DFT results

Q: What does mBEEF give for FeLaO$_3$ in Imma?
A: The D(E) averaged from about 0.4 eV below to about 0.4 eV above E$_F$ is 0.180 states/eV per atom, the DOS spin polarization near E$_F$ is -36.42 % and the maximum local spin moment is 4.148 μ_B.
In experiments on FeLaO3 (orthorhombic perovskite, Pnma), the ordered moment is 4.6 μB (for Fe).

Q: What does PBEsol give for the Nb$_\text{Ti}$ defect (8-fold site) in Co$_5$MoTi$_6$ in Immm (1-in-12 replacement)?
A: The lattice parameter a is 4.202 angstrom, the lattice parameter b is 5.987 angstrom, the unit-cell parameter c is 12.58 angstrom, the average bond length at the dopant site (8 nearest neighbors) is 2.593 angstrom and the volume change per atom is 0.833 %.

Task: estimate the PBEsol result for ZnTi$_4$ in Fmmm.
Answer: D(E) averaged from about 0.4 eV below to about 0.4 eV above E$_F$ 1.210 states/eV per atom

Task: estimate the r2SCAN result for Ni2Cu4Al9 in P-3m1.
Answer: lattice parameter a 4.088 angstrom and unit-cell parameter c 14.68 angstrom

Q: What does r2SCAN+D3(BJ)-ATM+SOC give for the Vac$_\text{Sn}^{0}$ defect in SnNb$_2$ in I4/mmm (27-atom simulation cell)?
A: The D(E) averaged from about 0.4 eV below to about 0.4 eV above E$_F$ is 0.670 states/eV per atom.

Task: estimate the optPBE-vdW result for a sheet of LuHCl in R-3m (2 layers).
Answer: D(E) averaged from about 0.2 eV below to about 0.2 eV above E$_F$ 0.141 states/eV per atom

Q: What does TPSS give for a neutral Sn interstitial in SnGe7Si4 in Pm (24-atom cell, from the pure elements) (remark: doubtful: it includes the strain energy of another functional's geometry)?
A: The ΔE$_f$ is 2.9 eV.

Q: What does AM05 give for Al$_4$PtRu in R-3m?
A: The D(E) averaged from about 0.2 eV below to about 0.2 eV above E$_F$ is 0.470 states/eV per atom.

Task: estimate the r2SCAN result for the Ag$_\text{In}$ defect in In$_2$Pt$_8$P in Cmmm (1-in-6 replacement).
Answer: lattice parameter a 5.602 angstrom, lattice parameter b 5.604 angstrom, unit-cell parameter c 11.12 angstrom, average bond length at the dopant site (12 nearest neighbors) 2.845 angstrom and volume change per atom -0.325 %

Q: What does r2SCAN give for the (110) surface plane of CoIrGe$_2$ in P4/mmm (8.2 Å thick film) (remark: doubtful: it includes the strain energy of another functional's geometry)?
A: The γ$_{surf}$ is 0.6 J/m².

Q: What does PBEsol give for AuV$_5$ in Cmmm?
A: The lowest ω$_{opt}$(Γ) (< 0 if imaginary) is 116.0 cm⁻¹.

Task: estimate the r2SCAN0 result for a neutral O interstitial in In5GaP4As2 in P3m1 (36-atom cell).
Answer: computed largest eigenvalue gap in the neighborhood of the Fermi level 2.080 eV and computed highest occupied to lowest unoccupied eigenvalue gap 2.080 eV

Q: What does PBEsol give for the Li$_\text{Pd}$ defect (site 1 of 2) in Pd$_5$PtLa$_8$ in I-4 (1-in-10 replacement)?
A: The substitutional energy is 2.2 eV.

Task: estimate the r2SCAN result for Bi$_4$PtNi$_3$Ti$_3$ in Cm.
Answer: E$_{form}$ -0.4 eV atom⁻¹

Task: estimate the r2SCAN+rVV10 result for AlNiPdHf in P-3m1.
Answer: D(E) averaged from about 0.2 eV below to about 0.2 eV above E$_F$ 0.512 states/eV per atom

Q: What does r2SCAN give for the (001) surface of Fe5Ni6Ge in Immm (15.7 Å film)?
A: The computed band gap is 0.0 eV.

Q: What does PBEsol give for NbMn$_2$Ge in Ama2?
A: The D(E) averaged from about 0.4 eV below to about 0.4 eV above E$_F$ is 0.926 states/eV per atom, the Hill-averaged shear modulus G$_H$ is 97.04 GPa, the polycrystalline Young's modulus (Hill) is 255.4 GPa, the maximum phonon frequency at Γ (simulation cell) is 303.5 cm⁻¹, the alloy formation enthalpy from the Pm-3n parent compounds Mn$_3$Ge and Nb$_3$Ge is -15.74 meV atom⁻¹ and the isotropic Poisson ratio (VRH) is 0.316.

Task: estimate the r2SCAN result for the Sr$_\text{Y}$ defect in orthorhombic YLaO$_3$ in Pnma (1-in-8 replacement).
Answer: total spin moment m$_s$ of the cell 1 μ_B and maximum local spin moment 0.098 μ_B

Task: estimate the r2SCAN+SOC result for PdLaMg in P-62m (remark: doubtful: it includes the strain energy of another functional's geometry).
Answer: E$_{form}$ -0.7 eV atom⁻¹

Q: What does HSEsol give for the Sb$_\text{Bi}$ defect in NbBiMnO$_5$ in P1 (1-in-4 replacement)?
A: The computed largest eigenvalue gap in the neighborhood of the Fermi level is 3.834 eV, the computed highest occupied to lowest unoccupied eigenvalue gap is 3.834 eV, the total spin moment m$_s$ of the cell is 0.000 μ_B and the maximum local spin moment is 4.375 μ_B.

Q: What does HSE06 give for As substituting for Si in stannite Cu2ZnSiTe4 in I-42m (1 in 4) (remark: doubtful: it includes the strain energy of another functional's geometry)?
A: The substitutional energy is 1.1 eV.

Q: What does r2SCAN give for the (010) surface plane of PbInBa$_2$P in P2$_1$/m (9.5 Å thick film) (remark: doubtful: the gap is so narrow that the bands may be crossed or inverted)?
A: The computed minimum vertical band gap is 0.146 eV.

Task: estimate the HSE06 result for the As$_\text{Te}$ defect (site 1 of 2) in Ge$_6$S$_3$SeTe$_2$ in P1 (1-in-4 replacement).
Answer: computed highest occupied to lowest unoccupied eigenvalue gap 0.000 eV

Q: What does r2SCAN+SOC give for the Ni$_\text{Ge}$ defect in A15 Mo$_3$Ge (12.5% Ni doping)?
A: The D(E) averaged from about 0.4 eV below to about 0.4 eV above E$_F$ is 0.490 states/eV per atom.